formula, symmetry, system, functional, average volume per atom [Å3/atom], measured
iodine(V) fluoride, Cmc2_1, -, HSE06+D3, 17.0, IF5 (C2/c): volume = 15.91 Å³/atom (diffraction)
Nb8V, I4/mmm, -1.6% axial strain in the [001] direction, PBEsol, 16.9, -
L12 Au3Cu, -, +2% (110) biaxial strain, PET-OMat-S (machine-learned potential), 16.8, unstrained Au3Cu (Pm-3m): volume = 15.76 Å³/atom (diffraction)
ordered GaP0.75As0.25, I-42m, -, PET-OMat-S (machine-learned potential), 21.6, -